Calculated properties

- PbGeSi (P3̄m1), -2.4% biaxial strain in the (0001) plane: DFT-HSE06 (remark: doubtful) energy relative to the unstrained structure 6.644 meV per atom
- Al₆CrZr (P4/mmm): DFT-HSE06 magnetization M 0.32 μB per atom
- C6H12AgN2O8 (P-1), -2.4% biaxial strain in the (001) plane: r2SCAN+D3(BJ) longest N bond length in the first coordination shell 1.344 Å, ε_⊥ (normal to the (001) plane) 2.898 %
- VHfTa₂C₃ (Cm): PET-OMat-S (machine-learned potential) lowest zone-centre optic mode frequency (negative when imaginary) 135.2 cm^-1
- M-niobium(V) oxide (I4/mmm): r2SCAN+SOC volume 14.2 Å^3/atom [measured: volume = 14.29 Å³/atom (diffraction)]
- ThLi₂As₂ (P3̄m1): r2SCAN-L volume 22.1 Å^3/atom
- Al₄Ni₂PtIr (R3̄m): DFT (LDA) enthalpy of formation -0.86 eV atom⁻¹
- YGaCl6 (R-3), on the lattice of BiGaCl6: DFT-PBEsol bulk elastic modulus 21 GPa
- C6H12N2PdS4 (P-1), at 6 GPa: HSE06+D3 length of lattice vector a 5.878 Å, unit cell dimension b 6.689 Å, c 6.850 Å, density ρ 2.585 g/cm3, average nearest-neighbor distance ⟨d_NN⟩ 1.268 Å, shortest Pd–neighbor distance in the first coordination shell 2.284 Å [measured: C6H12N2PdS4 (P-1): a = 6.482, b = 7.034, c = 7.68 Å (295 K, X-ray diffraction, on the paper's own axes)]
- C5H6N2O4 (P-1), at 6 GPa: rVV10 volume 7.7 Å^3/atom
- Cr5Rh (P4/mmm): SevenNet-0 (machine-learned potential) elastic constant C44 43.10 GPa, VRH Poisson's ratio 0.389, polycrystalline longitudinal elastic wave velocity v_l 6.022 km/s, S-wave velocity of the polycrystalline material 2.565 km/s, θ_D^el 372.6 K
- Al₆MnCa (P4/mmm): MACE-MPA-0 (machine-learned potential) (remark: doubtful: it relaxed to a cell whose proportions differ from the given one's by over 8%) elastic constant C44 38.30 GPa, VRH Poisson's ratio 0.298, polycrystalline longitudinal elastic wave velocity v_l 6.450 km/s, S-wave velocity of the polycrystalline material 3.457 km/s, θ_D^el 428.2 K
- CoCuAl (Imma): MS-PBEl density of states N(E) averaged over approximately E_F ± 0.2 eV 0.369 states/eV per atom, spin polarization ratio near the Fermi energy 22.38 %, highest spin magnetic moment among all atomic sites 1.143 μB
- W₁₃Ta₃ (Amm2), at 5 GPa: EAM (force field) volume 15.9 Å^3/atom
- Pd₂TeSeS₂ (P1), -0.5% biaxial strain in the (001) plane: DFT-PBEsol (remark: doubtful: the gap is so narrow that the bands may be crossed or inverted) theoretical lowest direct band-gap energy E_dir 0.476 eV
- pyrochlore indium germanate, +2.4% uniaxial strain along [110]: DFT-HSE06 theoretical lowest direct band-gap energy E_dir 3.089 eV, energy relative to the unstrained structure 3.695 meV per atom, uniaxial stress (tension positive) 4.776 GPa [measured: unstrained In2Ge2O7 (C2/m): band gap = 4.43 eV]
- C₆H₁₈F₂N₂Pd (C2/m): r2SCAN+rVV10 (remark: doubtful) conduction-band effective mass 1.97 m₀
- HP-clinoenstatite magnesium metasilicate, +1% biaxial strain in the (100) plane: DFT-r2SCAN longest Mg bond length in the first coordination shell 2.382 Å, ε_⊥ (normal to the (100) plane) -0.340 %
- Sm2Cu2In (Cmmm): MACE-MPA-0 (machine-learned potential) lowest zone-centre optic mode frequency (negative when imaginary) 67.00 cm^-1
- Hf3ZrCN2 (R3m), +4.5% uniaxial strain along [11-20]: DFT-r2SCAN density of states N(E) averaged over approximately E_F ± 0.2 eV 0.353 states/eV per atom
- Al₄CoMnO₈ (F4̄3m): DFT-PBEsol (remark: not the ground state) lowest zone-centre optic mode frequency (negative when imaginary) 194.2 cm^-1
- Cu₃Pt₂Mo₃ (R32): MACE-MPA-0 (machine-learned potential) Voigt–Reuss–Hill shear modulus 69.08 GPa, E_Hill 189.1 GPa, elastic constant C11 331.2 GPa, elastic constant C12 188.2 GPa, elastic constant C13 196.5 GPa, elastic constant C33 332.0 GPa
- Ba₄GeTeIBr (P2/m): DFT-r2SCAN volume 42.9 Å^3/atom
- SnPbLi₂S₂Se₂ (C2): PBE0 theoretical bandgap 3.35 eV
- SnNa₂Br₄ (Cmmm): DFT-r2SCAN conduction-band effective mass 0.56 m₀
- AlGaNSb (Cm), Cm order with 58% unlike pairs: BEEF-vdW (remark: doubtful: it includes the strain energy of another functional's geometry) relative energy vs. Pmc21 ordering 30.23 meV per atom
- SnSr₂H₈ (C2/m), -2% biaxial strain in the (001) plane: DFT-r2SCAN energy relative to the unstrained structure 2.846 meV per atom, mean biaxial stress (tension positive) -1.409 GPa
- Hf4ZrTi3O4 (Cm), +1.6% biaxial strain in the (010) plane, other dimensions held: TM density of states N(E) averaged over approximately E_F ± 0.4 eV 0.358 states/eV per atom
- AlCrTi₄N₂ (P6̄m2): MACE-MPA-0 (machine-learned potential) lowest zone-centre optic mode frequency (negative when imaginary) 85.24 cm^-1
- ZnV₂O₆ (zinc metavanadate) (C2/m), on the lattice of CdV2O6: B3LYP theoretical lowest direct band-gap energy E_dir 4.047 eV [measured: unstrained ZnV2O6 (C2/m): smallest direct gap = 2.6 eV (powder, diffuse reflectance)]
- In₄AuNi₂ (R3̄m): DFT-r2SCAN lowest zone-centre optic mode frequency (negative when imaginary) 72.73 cm^-1
- ErSeBr (Pmmn): rVV10 (remark: not the ground state; doubtful: the gap is so narrow that the bands may be crossed or inverted) theoretical bandgap 0.10 eV